Simulation summary

LDA run on Lu2SSe2 (Immm) finished: bulk modulus = 54 GPa
HISS run on Ba2H3Br (P-3m1), on the lattice of Ba2H3I finished: theoretical minimum direct band gap = 3.690 eV
PET-OMat-S (machine-learned potential) run on Al3PAs2 (I-4m2) finished: mean atomic volume = 22.6 Å^3/atom
MS-B86bl run on WMoN (Pmmn) finished: E_form = -0.07 eV/atom
r2SCAN run on SrH2PbO2BrCl (Cm) finished: static dielectric constant ε0 = 12.4
PBEsol run on Mn4BeSe2Te3 (Cm) (remark: not the ground state) finished: E_form = -0.06 eV/atom
HSE06 run on AlBNP (Pmc21), -1.5% biaxial strain in the (100) plane finished: theoretical bandgap = 1.57 eV
PBEsol run on MgRbSb (P4/nmm) finished: mean atomic volume = 33.2 Å^3/atom
evGW0@r2SCAN run on SrLiNaSiO4 (I-4) finished: theoretical minimum direct band gap = 7.958 eV
PBEsol run on Ag2SrS2 (P-3m1) finished: E_form = -0.92 eV/atom
SCAN+rVV10 run on RhCdTlCl6 (P312), -1% biaxial strain in the (10-10) plane finished: strain energy = 0.840 meV atom⁻¹, mean biaxial stress (tension positive) = -0.347 GPa
r2SCAN+D3(BJ) run on Ga4Sr (Fmmm) (remark: doubtful) finished: near-Fermi-level density of states (DOS, window half-width ≈ 0.4 eV) = 0.193 states/eV per atom
r2SCAN run on AlAgS2 (R-3m), +1% biaxial strain in the (0001) plane finished: mean atomic volume = 19.9 Å^3/atom [measured: unstrained AlAgS2 (P3m1): volume 18.14 Å³/atom (diffraction)]
TASK run on MgZn5Te6 (P3m1) finished: average electron effective mass = 0.18 m_0
LDA run on CuCo2Nb (Immm) finished: near-Fermi-level density of states (DOS, window half-width ≈ 0.4 eV) = 0.596 states/eV per atom
DD-PBE0+SOC run on Zn3Cd2Se3Te2 (R3m) finished: theoretical minimum direct band gap = 0.556 eV
HSE06 run on CaSr2Ba3Si2Cl4 (C2) finished: theoretical bandgap = 0.66 eV
PET-OMat-S (machine-learned potential) run on Hg6S5Se (P31m) finished: bulk modulus = 47 GPa
HSE12s run on Hg7S2Se3Te2 (R3m), on the lattice of Cd7S2Se3Te2 finished: theoretical bandgap = 0.00 eV
r2SCAN run on Zr2InScC4 (Cmmm) finished: density ρ = 6.143 g/cm^3, mean nearest-neighbour distance = 2.331 Å, length of lattice vector a = 6.641 Å, lattice parameter b = 9.452 Å, c-axis length = 3.361 Å, average distance from the C site to its 6 nearest neighbors = 2.363 Å
PBEsol run on NbZr3Si2C2 (P3m1) (remark: without LO-TO splitting) finished: highest optical phonon frequency at Γ = 591 cm-1
MACE-MPA-0 (machine-learned potential) run on ScNa2O6Cl (R-3) finished: E_form = -1.12 eV/atom
LDA run on GaCuAg4As (P4/mmm), on the lattice of Pd4CuGaAs finished: theoretical bandgap = 0.00 eV
PET-OMAD-S (machine-learned potential) run on Ni4TaHfSi4 (Cmmm), at 15 GPa (remark: without LO-TO splitting) finished: highest optical phonon frequency at Γ = 607 cm-1
r2SCAN run on AlYCO (P63mc) finished: mean atomic volume = 13.4 Å^3/atom
HSE06 run on Na2LiTaS4 (P-42m), +1% uniaxial strain along [100] finished: theoretical bandgap = 4.19 eV
r2SCAN run on Ga4CN2O (I-42m) finished: density ρ = 5.917 g/cm^3, mean nearest-neighbour distance = 1.952 Å, length of lattice vector a = 4.521 Å, c-axis length = 9.198 Å, average distance from the Ga site to its 4 nearest neighbors = 1.970 Å
PBEsol run on Ag4Cl3Br (I-42m), -0.75% uniaxial strain along [001] finished: theoretical bandgap = 0.99 eV
r2SCAN run on ScInZr2O4 (Cmmm) finished: E_form = -2.41 eV/atom
HSE06 run on GeSe2 (P3121) finished: theoretical bandgap = 2.11 eV [measured: GeSe2 (amorphous): optical gap 2.1 eV (298 K)]
PBEsol run on CuV (P4/mmm) (remark: without LO-TO splitting) finished: highest optical phonon frequency at Γ = 288 cm-1
PBEsol run on CuW2Ta2 (I4/mmm) finished: E_form = 0.06 eV/atom